DFT results

Q: What does HSE06 give for a (100)-oriented surface of Se4 Sn1 Y5 (I4/m) (4.6 Å film)?
A: The calculated band gap is 0.00 eV.

Q: What does r2SCAN give for a (110)-oriented surface of Cu1 Rh4 Zr5 (P4/mmm) (9.3 Å film)?
A: The mean distance to the nearest neighbour is 2.715 Å, the distance between the film's outermost nuclei is 7.151 Å and the shortest distance between two atoms is 2.643 Å.

Task: estimate the PBEsol result for a K$_{\mathrm{Ba}}$ center in B12 Ba1 Y1 (Fm$\bar{3}$m) (1 in 4).
Answer: substitution energy 1.89 eV

Q: What does TM give for a (100)-oriented surface of P2 Sr1 Zn2 (I4/mmm) (11.7 Å film)?
A: The ionization potential is 3.75 eV.
In the lab, P2 Sr1 Zn2 (P-3m1) shows an ionisation energy of 5 eV (powder, photoelectron yield spectroscopy).

Q: What does PBEsol give for a (001)-oriented surface of Au3 Sn2 Sr1 (C2/m) (13.2 Å film)?
A: The density of states within about 0.2 eV of the Fermi level is 0.323 states/eV per atom.

Q: What does HISS+SOC give for the (110) surface of cubic BaF2 (Fm-3m) (6.5 Å film)?
A: The ionization potential is 8.39 eV.

Q: What does PBEsol give for a neutral Mg vacancy in Mg2CdZn2Se5 (I-4m2) (30-atom cell) (remark: doubtful: the moment doesn't fit the electron count, so bands are partly filled on this k-mesh)?
A: The net spin moment of the cell is 1.611 μB and the largest spin moment on one atom is 0.196 μB.

Q: What does PBEsol give for a Co$_{\mathrm{Ni}}$ center in Au1 Hf1 Ni4 (F$\bar{4}$3m) (1 in 16)?
A: The density of states within about 0.4 eV of the Fermi level is 0.846 states/eV per atom, the spin polarisation near the Fermi level is -4.41 %, the net spin moment of the cell is 0.454 μB and the largest spin moment on one atom is 0.356 μB.

Task: estimate the SOGGA11 result for a Ti$_{\mathrm{V}}$ center in B2 V1 W2 (P4/mbm) (1 in 6).
Answer: density of states within about 0.4 eV of the Fermi level 0.446 states/eV per atom

Task: estimate the LDA result for a P$_{\mathrm{S}}$ center (site 2 of 3) in ordered Sn$_{0.5}$Ge$_{0.5}$S$_{0.375}$Se$_{0.625}$ (Pm) (1 in 6) (remark: doubtful: it includes the strain energy of another functional's geometry).
Answer: substitution energy 1.48 eV

Task: estimate the PBEsol result for Be1 Hg3 Te5 Zn1 (Pm).
Answer: volume 30.7 Å³ per atom

Task: estimate the PBEsol result for Au9Cu8Ag (Cm) (far pair) (remark: doubtful: the cell, or its vacuum, may be too small for this result).
Answer: interaction energy of the pair (negative for attraction) 0.083 eV

Task: estimate the r2SCAN+D3(BJ)-ATM result for a Vac$_{\mathrm{Ta}}^{0}$ center (site 2 of 2) in N4 Ta3 V1 (P$\bar{6}$m2) (32-atom cell) (remark: doubtful).
Answer: net spin moment of the cell 0.188 μB and largest spin moment on one atom 0.036 μB

Task: estimate the r2SCAN result for a V$_{\mathrm{Li}}^{0}$ center (site 2 of 2) in Al1 Li2 Se4 Tl1 (I$\bar{4}$) (32-atom cell).
Answer: net spin moment of the cell 1 μB and largest spin moment on one atom 0.142 μB

Q: What does HSE06 give for Li4 Os4 Pb1 Sn3 V4 (P$\bar{4}$3m)?
A: The energy of mixing from LiVOsSn and LiVOsPb in the F-43m structure is 0.415 meV/atom.

Q: What does r2SCAN give for La2RhAgBi4 (P-4m2)?
A: The lattice constant a is 4.686 Å and the lattice constant c is 10.13 Å.

Q: What does r2SCAN+rVV10 give for a S$_{\mathrm{Te}}$ center (site 4 of 4) in Mo3 Se4 Te4 V1 (P3m1) (25% S)?
A: The net spin moment of the cell is 0.981 μB and the largest spin moment on one atom is 1.058 μB.

Q: What does PBEsol give for a V$_{\mathrm{N}}^{0}$ center (site 1 of 2) in C1 Hf2 N2 Nb2 (Imm2) (35-atom cell)?
A: The density of states within about 0.4 eV of the Fermi level is 0.418 states/eV per atom.

Task: estimate the PBEsol result for a (110)-oriented surface of ordered Sr$_{1.5}$Ca$_{0.5}$Zn (P4/mmm) (10.9 Å film).
Answer: density of states within about 0.2 eV of the Fermi level 1.012 states/eV per atom

Q: What does PBEsol give for a (110)-oriented surface of Ga1 Ni2 Sc1 (Fm$\bar{3}$m) (6.3 Å film)?
A: The calculated band gap is 0.00 eV.

Task: estimate the LDA result for Ga1 In1 O3 (P6$_1$).
Answer: calculated band gap 1.96 eV
Measurements on Ga1 In1 O3 (β-Ga2O3 type, C2/m) find a band gap of 3.3 eV (approximate).

Q: What does PET-MAD-S 1.6 (machine-learned potential) give for K1 S2 Se2 Sn2 (P1)?
A: The bulk modulus is 18 GPa.

Task: estimate the PBEsol result for the (100) surface of SrPd2Si2 (I4/mmm) (10.7 Å film).
Answer: work function 3.83 eV

Q: What does r2SCAN+SOC give for NbO-type WN?
A: The calculated band gap is 0.00 eV.

Q: What does SOGGA give for Zn substituting for Ni in L10 NiPt (P4/mmm) (1 in 16)?
A: The density of states within about 0.4 eV of the Fermi level is 1.469 states/eV per atom, the spin polarisation near the Fermi level is -34.81 %, the net spin moment of the cell is 15.55 μB and the largest spin moment on one atom is 0.751 μB.

Task: estimate the HISS result for Hf substituting for Sn in α-Sn (Fd-3m) (1 in 32).
Answer: density of states within about 0.4 eV of the Fermi level 0.022 states/eV per atom

Task: estimate the r2SCAN result for a (001)-oriented surface of pyrite-type SiN$_2$ (6.7 Å film).
Answer: surface energy 2.53 J/m²

Q: What does HSEsol give for Hf3 S3 Se2 Te1 (R3)?
A: The calculated smallest direct gap is 1.973 eV.

Q: What does HSE06 give for an In$_{\mathrm{Ag}}$ center in Ag1 Co1 Mo6 (Pm$\bar{3}$) (1 in 4) (remark: doubtful)?
A: The substitution energy is -1.24 eV.

Q: What does WC give for a neutral N vacancy (3-fold site) in AlB4N5 (I-4) (30-atom cell)?
A: The net spin moment of the cell is 1 μB and the largest spin moment on one atom is 0.265 μB.

Task: estimate the BEEF-vdW result for a nanosheet of Cr1 S6 Sb2 (C2/m) (1 layer).
Answer: work function 5.72 eV

Task: estimate the MACE-MPA-0 (machine-learned potential) result for Cu2 Fe1 Pd6 (Fmmm).
Answer: energy of formation -0.11 eV per atom